{"formula": "Dy₃Y₂Pd₂Pb", "sg": "C2/m", "xc": "r2SCAN meta-GGA", "volume per atom [Å3/atom]": 26.2}
{"formula": "CaSnSiO₅", "sg": "C2/c", "experimental value": "volume = 12.17 Å³/atom (diffraction)", "xc": "r2SCAN meta-GGA", "volume per atom [Å3/atom]": 12.2}
{"formula": "LaCu2P2", "sg": "I4/mmm", "xc": "r2SCAN meta-GGA", "volume per atom [Å3/atom]": 17.0}
{"formula": "zircon-type ZrSiO₄", "experimental value": "volume = 10.95 Å³/atom (diffraction)", "xc": "r2SCAN+rVV10", "volume per atom [Å3/atom]": 10.9}
{"formula": "Hg3SiO5", "sg": "P-1", "xc": "r2SCAN+rVV10", "volume per atom [Å3/atom]": 15.6}
{"formula": "alpha-GaO(OH)", "sg": "Pnma", "experimental value": "volume = 8.21 Å³/atom (303 K, diffraction)", "xc": "r2SCAN meta-GGA", "volume per atom [Å3/atom]": 8.2}
{"formula": "Sn₂Nb₃S₆", "sg": "P6̄2m", "xc": "r2SCAN meta-GGA", "volume per atom [Å3/atom]": 21.1}
{"formula": "RhAs3", "sg": "Im-3", "experimental value": "volume = 18.86 Å³/atom (diffraction)", "xc": "r2SCAN+rVV10", "volume per atom [Å3/atom]": 19.0}